| Formula | Space group | System | measured | Functional | Remark | Result |
|---|---|---|---|---|---|---|
| indium aluminum magnesium oxide (InAlMgO4) | R3m | - | - | PBEsol | without LO-TO splitting | top optical phonon 704 cm-1 |
| intermetallic RhCo | P-6m2 | - | - | PBE | - | energy of formation 0.05 eV/atom |
| GaAl3N4 | Pmc21 | Pmc21 order with 33% unlike pairs | Al0.75Ga0.25N (alloy, wurtzite, P63mc): band gap = 5.25 eV (film, 300 K, deep-UV photoluminescence) | PBE | - | theoretical band gap 3.32 eV |
| Mg2PI | P3m1 | - | - | LDA | - | lowest optical phonon at the zone centre (negative if imaginary) 51.25 cm⁻¹ |